Simulation summary

Formula & Space group & Case & Functional & Remark & Result & measured \\
\hline
inverse spinel Co$_{2}$SnO$_{4}$ & Imma, no. 74 & - & HSE03 & not the ground state & magnetic moment 0.86 μB per atom & - \\
Al$_{2}$PSb & R3m, no. 160 & -1.6% biaxial strain in the (0001) plane & DFT (PBE) & - & strain energy E$_{s}$ 5.658 meV per atom; half-trace of the in-plane stress tensor (compression negative) -2.289 GPa & - \\
SnSi$_{9}$ & I$\bar{4}$m2, no. 119 & -1% uniaxial strain along [001] & DFT (PBEsol) & - & strain energy E$_{s}$ 0.716 meV per atom; axial stress under uniaxial loading (tensile positive) -1.060 GPa & - \\
PbWSe$_{4}$ & I4$_{1}$/a, no. 88 & - & PET-OMAD-S (machine-learned potential) & - & C$_{44}$ 9.10 GPa; Poisson's ratio (Voigt–Reuss–Hill average) 0.380; longitudinal sound velocity v$_{l}$ (polycrystalline) 2.663 km/s; v$_{t}$ (polycrystal) 1.172 km/s; Θ$_{D}$ (elastic) 129.9 K & - \\
CdCl2 & R-3m & +1.5% biaxial strain in the (0001) plane, other dimensions held & r²SCAN+D3(BJ) & without LO-TO splitting & ω$_{max}$(Γ) 227 1/cm & - \\
zinc-blende SnGe & - & - & DFT (PBEsol) & - & average volume per atom 28.6 Å³ per atom & - \\
rhombohedral Al4C3 & R-3m & - & SevenNet-l3i5 (machine-learned potential) & - & average volume per atom 11.7 Å³ per atom & volume 11.42 Å³/atom (diffraction) \\
C40 MoSi$_{2}$ & - & - & DFT (PBE) & doubtful: the gap is so narrow that the bands may be crossed or inverted & calculated band-gap energy 0.04 eV & - \\
SnMoTe$_{4}$ & P2/m, no. 10 & - & r²SCAN+rVV10 & - & N(E) within ~0.2 eV of E$_{F}$ 0.601 states/eV per atom & - \\
TiVO4 & P21/c & -1% biaxial strain in the (001) plane & TPSS & - & magnetic moment 0.17 μB per atom & - \\
GdFe6Ag2Sn4 & P6/mmm & - & PBE+U & - & maximum atom-resolved spin moment 7.040 μB & - \\
NiAs-type MnSe & - & -1% uniaxial strain along [1-100] & DFT (PBE) & - & a-axis lattice constant 3.762 Å; c lattice constant 6.187 Å; D$_{calc}$ 5.827 g/cm3; average nearest-neighbor distance ⟨d$_{NN}$⟩ 2.663 Å; shortest Se–neighbor distance in the first coordination shell 2.663 Å; longest center-to-vertex distance in the Se coordination polyhedron 2.677 Å & unstrained MnSe (Fm-3m): density 5.59 g/cm³; unstrained MnSe (NiAs type, P63/mmc): a = 3.87, c = 6.3 Å (powder, 4.2 K, neutron diffraction) \\
VTaCSi & R3m & +2.4% biaxial strain in the (0001) plane & DFT (r2SCAN) & - & N(E) within ~0.2 eV of E$_{F}$ 0.813 states/eV per atom; ⟨v$_{F}$⟩ 3.719 10⁵ m/s & - \\
ScGa$_{2}$AlN$_{4}$ & Pm, no. 6 & -2% uniaxial strain along [010] & DFT (PBE) & - & average volume per atom 12.1 Å³ per atom & - \\
HfZr3O8 & P-42m & -1% biaxial strain in the (110) plane & DFT (PBEsol) & doubtful & hole conductivity effective mass (directional harmonic mean) 1.538 m₀ & - \\
Ga$_{2}$SeS & - & isolated sheet, +2% biaxial strain in its plane & HSE06@PBE & doubtful & electron affinity 3.92 eV & - \\
GaAl$_{2}$Sb$_{2}$As & P3m1, no. 156 & - & DFT (PBEsol) & - & B$_{0}$ 56 GPa & - \\
MgBiSbSe$_{4}$ & C2/m, no. 12 & - & DFT (PBE) & - & average volume per atom 28.2 Å³ per atom & - \\
ScCuOTe & Pmm2, no. 25 & - & SevenNet-0 (machine-learned potential) & doubtful: it relaxed to a cell whose proportions differ from the given one's by over 8% & E$_{f}$ -1.36 eV atom⁻¹ & - \\
In$_{2}$GaAlSb$_{4}$ & Fmm2, no. 42 & - & DFT (PBE) & - & energy relative to the ordered Pm structure -0.749 meV per atom & - \\
Mn$_{3}$CuZn$_{4}$ & Cmmm, no. 65 & - & SevenNet-l3i5 (machine-learned potential) & - & E$_{f}$ 0.02 eV atom⁻¹ & - \\
cubic K2SnCl6 & Fm-3m & - & PBE0@PBE & - & calculated band-gap energy 4.57 eV & - \\
MgCdSiGeO6 & R3 & +0.75% biaxial strain in the (0001) plane & MACE-MPA-0 (machine-learned potential) & - & strain energy E$_{s}$ 1.601 meV per atom; half-trace of the in-plane stress tensor (compression negative) 3.271 GPa & - \\
MoSiC$_{2}$ & P3m1, no. 156 & - & DFT (r2SCAN) & - & min. optical phonon freq. at Γ (imag. as negative) 166.1 1/cm & - \\
LiZr$_{2}$S$_{4}$ & C2/m, no. 12 & -1.2% biaxial strain in the (100) plane & DFT (r2SCAN) & - & average volume per atom 20.1 Å³ per atom & - \\
BaYbPBr & R3m & - & hybrid DFT (HSE06) & 4f levels left out & calculated band-gap energy 2.08 eV & - \\
WP & P$\bar{6}$m2, no. 187 & - & WC+SOC & - & N(E) within ~0.2 eV of E$_{F}$ 0.404 states/eV per atom; ⟨v$_{F}$⟩ 6.462 10⁵ m/s & - \\
NaScNb$_{2}$O$_{6}$ & P4/mmm, no. 123 & - & LAK & - & N(E) within ~0.2 eV of E$_{F}$ 0.552 states/eV per atom & - \\
GaSc$_{3}$O$_{6}$ & R3, no. 146 & +2% biaxial strain in the (0001) plane, other dimensions held & DFT (PBEsol) & - & m$_{e}$* 1.76 m₀ & - \\
Zn$_{7}$SeTe$_{6}$ & R$\bar{3}$m, no. 166 & - & DFT (LDA) & - & calculated band-gap energy 0.00 eV & - \\
Cd4Ni2Se3Te3 & Pm & - & DFT (PBE) & - & ⟨d⟩ from the Ni site to its 4 NNs 2.521 Å & - \\
Cd$_{4}$SSe$_{2}$Te & Pmm2, no. 25 & +2% uniaxial strain along [010] & DFT (PBEsol) & - & strain energy E$_{s}$ 1.442 meV per atom; axial stress under uniaxial loading (tensile positive) 0.861 GPa & - \\